Task: estimate the LAK result for zinc-blende HgSe (F-43m).
Answer: single-crystal elastic constant C33 52.9 GPa, single-crystal elastic constant C44 20.6 GPa and single-crystal elastic constant C66 20.6 GPa
In experiments on it, the C44 is 22.7 GPa (ultrasonic wave velocities).

Q: What does G0W0@r2SCAN, plus r2SCAN's shift by spin-orbit coupling give for powellite (CaMoO₄) (single point on the r2SCAN geometry)?
A: The computed direct band gap is 5.70 eV.
Experimentally, it has a band gap of 3.79 eV (tetragonal scheelite, powder, UV-vis diffuse reflectance).

Task: estimate the optB88-vdW result for Ca12Al14O33 (I-4).
Answer: E_form -3.33 eV/atom
Measurements on Ca12Al14O33 (I-43d) find a formation enthalpy of -19414 kJ/mol (298 K).

Q: What does revPBE+D3 give for PbF₂ (No. 225)?
A: The ion-clamped dielectric constant is 3.25.
Measurements on it find an electronic permittivity of 2.9 (fluorite, approximate value).

Task: estimate the hybrid DFT (HSE06) result for MnPSe₃ (No. 148) (geometry from r2SCAN plus rVV10 nonlocal correlation).
Answer: computed band gap 2.42 eV
When MnPSe3 (R-3) is measured, the band gap is 2.29 eV (295 K, optical transmission).

Q: What does hybrid DFT (HSE06) give for SnF₄ (No. 139)?
A: The computed band gap is 5.74 eV.

Q: What does HLE17 give for Rb(H₂SeO₃)(HSeO₃) (No. 19) (single point on the r2SCAN geometry)?
A: The computed direct band gap is 4.77 eV.
In experiments on it, the optical gap is 4.84 eV (single crystal, 293 K, optical absorption edge).

Q: What does optB88-vdW give for FeV₂O₄ (No. 227)?
A: The single-crystal elastic constant C33 is 229 GPa, the single-crystal elastic constant C44 is 51.8 GPa and the single-crystal elastic constant C66 is 51.8 GPa.

Q: What does PBE0 give for Ba₃Cr₂O₈ (No. 166)?
A: The E_form is -2.48 eV/atom.

Task: estimate the rev-vdW-DF2 result for Ni₃TeO₆ (No. 146).
Answer: Ni spin magnetic moment m_s 1.47 μB
Experimentally, Ni3TeO6 (R3) has an ordered moment of 1.93 μB (for Ni, taken as equal on the three Ni sites, at 1.5 K, by neutron diffraction, on a powder).

Task: estimate the vdW-DF2 result for SrMn₂As₂ (No. 164).
Answer: volume per atom 24.4 Å³ per atom

Task: estimate the PBE+D3 result for Tl2Hg3S4 (C2/c).
Answer: E_form -0.24 eV/atom

Task: estimate the r2SCANh result for TiN.
Answer: θ_D 966 K
In the lab, it shows a Debye temperature of 650 K.

Task: estimate the DFT-PBE result for alpha-Na₃PS₄.
Answer: volume per atom 22.1 Å³ per atom
Experimentally, it has a volume of 21.44 Å³/atom (300 K, diffraction).

Q: What does rev-vdW-DF2 give for cubic CdF₂?
A: The unit-cell edge length a is 5.425 Å.
As measured, it has a = 5.388 Å (cubic).

Task: estimate the PBE+U result for CrBr₃ (No. 148).
Answer: unit-cell edge length a 6.496 Å and c lattice constant 21.336 Å
Experimentally, it has a = 6.26, c = 18.2 Å (hexagonal cell).